First-principles data

r2SCAN+rVV10 predicts that rhombohedral KHoO2 [R-3m] (remark: 4f levels left out) has a theoretical energy band gap of 4.51 eV.
r2SCAN predicts that trigonal CuZn3 [P3m1] has a theoretical energy band gap of 0.00 eV.
HSE06 gives monoclinic PbZn11Mo12O48 [C2] a theoretical energy band gap of 3.63 eV.
r2SCAN predicts that Ti3Al2 [R-3m] has a theoretical energy band gap of 0.00 eV.
DD-RSH-CAM with spin-orbit coupling predicts that rhombohedral Sn2O3 (tin sesquioxide) [R-3] has a theoretical energy band gap of 3.89 eV.
Measurements on Mg3CdTe4 (alloy, F-43m) find a band gap of 2.8 eV (film). DD-r2SCANH with spin-orbit coupling predicts that cubic Mg3CdTe4 [P-43m] has a theoretical energy band gap of 3.09 eV.
r2SCAN+rVV10 predicts that rhombohedral Tl2PbCr2O8 [R-3m] has a theoretical energy band gap of 2.14 eV.
r2SCAN gives monoclinic La2CuSi2 [C2/m] a theoretical energy band gap of 0.00 eV.
HSE06 gives monoclinic AgSeO3 [C2/m] a theoretical energy band gap of 1.61 eV.
DD-r2SCANH with spin-orbit coupling gives NaCaLuF6 [P3] a theoretical energy band gap of 13.06 eV.
HSE06 gives rhombohedral Pb3SnTe4 [R-3m] a theoretical energy band gap of 0.89 eV.
HSE06 gives monoclinic Ag8Hg3PdSn4Se16 [Cm] a theoretical energy band gap of 0.45 eV.
DD-r2SCANH with spin-orbit coupling gives monoclinic Mg3TeSe2 [Cc] a theoretical energy band gap of 3.97 eV.
HSE06 predicts that trigonal Zn32Ta15AsO72 [P3] has a theoretical energy band gap of 4.75 eV.
HSE06 gives orthorhombic MgTi3N4 [Cmmm] a theoretical energy band gap of 0.00 eV.
r2SCAN+rVV10 predicts that cubic Ti7MoN8 [Fm-3m] has a theoretical energy band gap of 0.00 eV.
r2SCAN gives rhombohedral Pd8Ge2As [R-3c] a theoretical energy band gap of 0.00 eV.
HSE06 gives Na2ZnO2 [P21/c] a theoretical energy band gap of 3.09 eV.
an optimally tuned hybrid predicts that monoclinic SiC6P2H18Cl4 [P21/c] has a theoretical energy band gap of 7.39 eV.
HSE06 gives orthorhombic Li2MnN2 [Ibam] a theoretical energy band gap of 1.94 eV.
G0W0 with spin-orbit coupling gives cubic Sr24Hf3GeO32 [Pm-3m] a theoretical energy band gap of 5.06 eV.
DD-r2SCANH predicts that tetragonal KLi3SiO4 [I4/m] has a theoretical energy band gap of 9.09 eV.
HSE06 with spin-orbit coupling predicts that triclinic SiAsS [P-1] has a theoretical energy band gap of 1.93 eV.
HSE06 gives orthorhombic LaCd3As3 [Ama2] a theoretical energy band gap of 0.96 eV.
r2SCANh gives tetragonal Mg2SeS [P-4m2] a theoretical energy band gap of 4.03 eV.
HSE06 gives monoclinic CdZn2Te3 [Cc] a theoretical energy band gap of 2.01 eV.
r2SCAN+U gives Li2Ni3Si3O10 [C2/c] a theoretical energy band gap of 3.82 eV.
r2SCANh predicts that rhombohedral YSc24In7S48 [R3] has a theoretical energy band gap of 2.38 eV.
HSE06 gives monoclinic Zn3(AsO4)2 (zinc orthoarsenate) [P21/c] a theoretical energy band gap of 4.40 eV.
HSE06 gives La24InTi7O48 [P1] a theoretical energy band gap of 1.27 eV.
HSE06 gives tetragonal RhBe16Sn7Ge8As32 [P-4] a theoretical energy band gap of 0.00 eV.
As measured, CaF2 (Fm-3m) has a band gap of 12.0 eV (298 K). HSE06 predicts that fluorite calcium fluoride has a theoretical energy band gap of 9.46 eV.